r2SCAN+U+rVV10 predicts that α-ferric oxide has a shear modulus of 94 GPa and an E-modulus of 247 GPa. In experiments on Fe2O3 (R-3c), the shear modulus is 94 GPa (hematite) and the Young's modulus is 228 GPa (298 K).
r2SCAN+rVV10 gives β-gallium selenide (P63/mmc, No. 194) a shear modulus of 20 GPa and an E-modulus of 49 GPa.
r2SCAN+rVV10 gives monoclinic Tl2Mg3Cl8 (C2/m, No. 12) a shear modulus of 8 GPa and an E-modulus of 21 GPa.
DFT-r2SCAN predicts that cubic Ti2NbPd (Fm-3m, No. 225) has a shear modulus of 54 GPa and an E-modulus of 145 GPa.
DFT-r2SCAN gives rhombohedral KCu4As2 (R-3m, No. 166) a shear modulus of 22 GPa and an E-modulus of 59 GPa.
DFT-r2SCAN gives cubic HfMnNi6 (Fm-3m, No. 225) a shear modulus of 91 GPa and an E-modulus of 234 GPa.
DFT-r2SCAN gives monoclinic UCo2Ge2 (C2/m, No. 12) a shear modulus of 56 GPa and an E-modulus of 148 GPa.
DFT-PBEsol predicts that tetragonal V5Sb4 (I4/m, No. 87) has a shear modulus of 59 GPa and an E-modulus of 148 GPa.
r2SCAN+U gives triclinic Ca12Fe8Zr7TiSi4O48 (P-1, No. 2) a shear modulus of 66 GPa and an E-modulus of 169 GPa.
r2SCAN+U gives monoclinic SrCaCrNbO6 (Pc, No. 7) a shear modulus of 99 GPa and an E-modulus of 252 GPa.
r2SCAN+U gives rhombohedral PbCo15(CO3)16 (R-3, No. 148) a shear modulus of 55 GPa and an E-modulus of 143 GPa.
r2SCAN+rVV10 predicts that rhombohedral Li3BiTe3 (R-3, No. 148) has a shear modulus of 15 GPa and an E-modulus of 39 GPa.